LDA gives hcp La (-0.8% isotropic strain within the (0001) plane) (remark: without LO-TO splitting) a highest Γ-point phonon frequency of 86 cm⁻¹. SevenNet-0 (machine-learned potential) gives InGaO3 (space group R-3c) (remark: without LO-TO splitting) a highest Γ-point phonon frequency of 602 cm⁻¹. PBE predicts that rhombohedral Al4C3 (space group R-3m) (-1.5% biaxial strain in the (0001) plane) (remark: without LO-TO splitting) has a highest Γ-point phonon frequency of 842 cm⁻¹. As measured, unstrained Al4C3 (R-3m) has a highest zone-centre phonon of 864.4 cm⁻¹ (powder, Raman). PBE predicts that zinc-blende GaAs (space group F-43m) (remark: without LO-TO splitting) has a highest Γ-point phonon frequency of 252 cm⁻¹. When it is measured, the highest zone-centre phonon is 267.5 cm⁻¹ (zone-centre TO phonon). PET-OMAD-S+D3(BJ) (machine-learned potential) gives 2H-CuInO2 (remark: without LO-TO splitting) a highest Γ-point phonon frequency of 724 cm⁻¹. When CuInO2 (3-layer polytype, R-3m) is measured, the highest zone-centre phonon is 678 cm⁻¹ (powder, Raman). PBE+D3 gives paraguanajuatite (Bi2Se3) (under an applied pressure of 6 GPa) (remark: without LO-TO splitting) a highest Γ-point phonon frequency of 199 cm⁻¹. Measurements on Bi2Se3 (rhombohedral, R-3m) at ambient pressure find a highest zone-centre phonon of 174 cm⁻¹ (Raman spectroscopy). SevenNet-0 (machine-learned potential) gives alpha-LiAlO2 (+1% isotropic strain within the (0001) plane) (remark: without LO-TO splitting) a highest Γ-point phonon frequency of 653 cm⁻¹. Stillinger-Weber (force field) gives ordered Hg0.25Zn0.75S0.5Te0.5 (space group P3m1) (remark: without LO-TO splitting) a highest Γ-point phonon frequency of 409 cm⁻¹. r2SCAN predicts that BaSr2MgGe2O8 (space group P-3m1) (same cell size and shape as BaSr2MgSi2O8) (remark: without LO-TO splitting) has a highest Γ-point phonon frequency of 879 cm⁻¹. MACE-MPA-0 (machine-learned potential) predicts that ordered In0.75Ga0.25S (space group Cmmm) (remark: without LO-TO splitting) has a highest Γ-point phonon frequency of 208 cm⁻¹. MACE-MPA-0 (machine-learned potential) gives CoNiAl2 (space group Fm-3m) (remark: without LO-TO splitting) a highest Γ-point phonon frequency of 332 cm⁻¹. PBEsol gives GeZrO4 (space group Cmmm) (remark: without LO-TO splitting) a highest Γ-point phonon frequency of 783 cm⁻¹. In experiments on GeZrO4 (I41/a), the highest zone-centre phonon is 802 cm⁻¹ (powder, Raman spectroscopy). PBEsol predicts that NiFe2 (space group Fm-3m) (remark: without LO-TO splitting) has a highest Γ-point phonon frequency of 278 cm⁻¹. PBEsol predicts that YGaN2 (space group P3m1) (remark: without LO-TO splitting) has a highest Γ-point phonon frequency of 629 cm⁻¹. PET-OMAD-S (machine-learned potential) predicts that ordered Nb0.5Ta0.5TiSi2 (space group Pmmm) (remark: without LO-TO splitting) has a highest Γ-point phonon frequency of 395 cm⁻¹. PET-OMat-S (machine-learned potential) gives IrPdNiSi6 (space group Imm2) (remark: without LO-TO splitting) a highest Γ-point phonon frequency of 383 cm⁻¹. PBE gives Na2HgO2 (space group I4/mmm) (remark: without LO-TO splitting) a highest Γ-point phonon frequency of 596 cm⁻¹. GFN1-xTB (tight binding) predicts that InGa5PAs5 (space group Cm) (remark: without LO-TO splitting) has a highest Γ-point phonon frequency of 324 cm⁻¹. PET-OMat-S (machine-learned potential) predicts that CuFePt2F12 (space group P-1) (remark: without LO-TO splitting) has a highest Γ-point phonon frequency of 557 cm⁻¹. LDA predicts that GaBNP (space group P-6m2) (-0.5% isotropic strain within the (0001) plane) (remark: without LO-TO splitting) has a highest Γ-point phonon frequency of 1006 cm⁻¹. PBE gives Na2LiF3 (space group P-3m1) (remark: without LO-TO splitting) a highest Γ-point phonon frequency of 475 cm⁻¹. PBE gives cubic GaSb (remark: without LO-TO splitting) a highest Γ-point phonon frequency of 208 cm⁻¹. In the lab, it shows a highest zone-centre phonon of 225.6 cm⁻¹ (zinc blende, Raman scattering). PBEsol predicts that rock salt NiO (remark: doubtful; without LO-TO splitting) has a highest Γ-point phonon frequency of 355 cm⁻¹. Experimentally, it has a highest zone-centre phonon of 399 cm⁻¹ (at room temperature, by infrared reflectivity, on a single crystal). MACE-MPA-0 (machine-learned potential) gives PbLa2HfO6 (space group P21/c) (remark: without LO-TO splitting) a highest Γ-point phonon frequency of 607 cm⁻¹. PET-MAD-S 1.6 (machine-learned potential) gives Ti2NbMoC4 (space group P2/m) (remark: without LO-TO splitting) a highest Γ-point phonon frequency of 681 cm⁻¹. r2SCAN gives MoPt (space group P4/mmm) (remark: without LO-TO splitting) a highest Γ-point phonon frequency of 187 cm⁻¹. r2SCAN+rVV10+SOC predicts that S (space group P3121) (under an applied pressure of 1.5 GPa) (remark: without LO-TO splitting) has a highest Γ-point phonon frequency of 471 cm⁻¹. Experiment gives S (Fddd) at ambient pressure a highest zone-centre phonon of 477 cm⁻¹ (the highest of the modes with A_g symmetry, below 20 K, by vibrational spectroscopy). PBE+D3(BJ)-ATM predicts that rock salt TiN (uniaxial strain ε = -1% along [001]) (remark: without LO-TO splitting) has a highest Γ-point phonon frequency of 561 cm⁻¹. LDA gives a 2D sheet of Sb2Te3 (-3% in-plane biaxial strain) (remark: without LO-TO splitting) a highest Γ-point phonon frequency of 190 cm⁻¹. PET-OMAD-S (machine-learned potential) gives Ti2MoRu3 (space group P4/mmm) (remark: without LO-TO splitting) a highest Γ-point phonon frequency of 346 cm⁻¹. PBEsol predicts that stishovite (SiO2) (uniaxial strain ε = +3% along [100]) (remark: without LO-TO splitting) has a highest Γ-point phonon frequency of 905 cm⁻¹. In the lab, unstrained SiO2 (P42/mnm) shows a highest zone-centre phonon of 966.2 cm⁻¹ (Raman). PBEsol gives Mg3BiPAs2 (space group P-6m2) (at 0.5 GPa) (remark: without LO-TO splitting) a highest Γ-point phonon frequency of 415 cm⁻¹.